First-principles data

ordered Ba0.5Sr0.5AuSi2P3 (Pm) | optB88-vdW | calculated bandgap energy: 0.84 eV
HfZr2Cu (P4/mmm), +1.6% biaxial strain in the (001) plane | DFT-PBEsol | N(E) within ~0.2 eV of E_F: 0.909 states/eV per atom | Fermi velocity averaged over the Fermi surface: 2.967 10⁵ m/s | E_strained − E_unstrained: 4.215 meV atom⁻¹ | mean in-plane stress σ_∥ (positive = tensile): 1.964 GPa
Ta2MgO6 (C2/m) | DFT (r2SCAN) | cell volume per atom: 12.4 Å^3/atom [lab value: Ta2MgO6 (P42/mnm): volume 11.38 Å³/atom (diffraction)]
Zr3MgC (Pm-3m) | DFT (LDA) | wavenumber of the lowest-lying optical phonon at the Brillouin zone centre (negative if imaginary): 173.9 1/cm
ZnPt2Sc (P4/mmm) | DFT (r2SCAN) | calculated bandgap energy: 0.00 eV
PbH2CdO2Cl2 (P3m1) | MACE-MPA-0 (machine-learned potential) | G_Hill: 6.96 GPa | E_VRH: 18.94 GPa | elastic tensor component C11: 55.85 GPa | elastic tensor component C12: 32.28 GPa | elastic tensor component C13: 17.57 GPa | elastic tensor component C33: 15.97 GPa
B19 PtNb, under uniaxial strain of -0.8% in the [001] direction | r2SCAN+D3(BJ) | N(E) within ~0.2 eV of E_F: 0.795 states/eV per atom | Fermi velocity averaged over the Fermi surface: 4.369 10⁵ m/s | E_strained − E_unstrained: 1.048 meV atom⁻¹ | uniaxial stress (tension positive): -2.748 GPa
SnAg2BeTe4 (I-4) | optB86b-vdW (remark: doubtful) | electron effective mass m*: 0.19 mₑ
AlCuZn2 (Cmmm) | DFT (r2SCAN) | cell volume per atom: 13.8 Å^3/atom
InCuBa (P-6m2) | hybrid DFT (HSE06) | cell volume per atom: 30.5 Å^3/atom
Ta3In3Al2 (P-62m) | DFT-PBEsol | elastic tensor component C33: 248.8 GPa | elastic tensor component C44: 88.23 GPa | Poisson's ratio ν_H in the Hill approximation: 0.340 | longitudinal sound velocity v_l (polycrystalline): 4.241 km s⁻¹ | polycrystalline transverse sound velocity: 2.087 km s⁻¹ | Debye temperature (elastic): 264.2 K
SnTa3 (P4/mmm) | N12 | cell volume per atom: 18.2 Å^3/atom [lab value: SnTa3 (Pm-3n): volume 18.36 Å³/atom (diffraction)]
HfSeH2 (R3m) | PET-OMAD-S (machine-learned potential) | E_f: -0.83 eV atom⁻¹
hexagonal SnNi3 | MACE-MPA-0 (machine-learned potential) (remark: without LO-TO splitting) | highest optical phonon frequency at Γ: 238 1/cm
ordered Ga2SnTe0.5S0.5 (I-4) | TM | alloy formation enthalpy from the I-42d parent compounds Ga2SnTe and Ga2SnS: 9.766 meV atom⁻¹
Sb3AlNAs3 (Cm) | DFT-PBEsol | average distance from the Sb site to its first coordination shell: 2.683 Å